Bulk modulus: theory against experiment

CrVO4-type InPO4
- calculated, DFT (PBE): 88 GPa
- calculated, hybrid DFT (HSE06): 99 GPa
- calculated, r2SCAN+rVV10: 104 GPa
- calculated, DFT (r2SCAN): 101 GPa
- calculated, DFT (PBEsol): 94.43 GPa
- experiment: 97 GPa (powder, synchrotron XRD in a diamond anvil cell)

rock-salt CoO (Fm-3m)
- calculated, PET-OMat-S (machine-learned potential): 162.2 GPa
- calculated, DFT (r2SCAN): 199 GPa
- calculated, r2SCAN+U: 194 GPa
- experiment: 180 GPa (in the paramagnetic phase)
- experiment: 190.5 GPa (298 K)
- experiment: 185.6 GPa (rock salt, single crystal, 300 K, adiabatic, Hill average, resonance)
- experiment: 185 GPa (NaCl type)

scheelite-type YVO4 (I41/a)
- calculated, PET-OMAD-S (machine-learned potential): 150.2 GPa
- calculated, r2SCAN+U: 155 GPa
- calculated, PET-MAD-S 1.6 (machine-learned potential): 148.5 GPa
- calculated, DFT (r2SCAN): 155 GPa
- calculated, DFT (PBEsol): 153.9 GPa
- experiment: 138 GPa (powder, high-pressure XRD)

BaReH9 (P63/mmc)
- calculated, DFT (r2SCAN): 34.1 GPa
- experiment: 23.9 GPa (powder, X-ray diffraction in a diamond anvil cell to 33 GPa)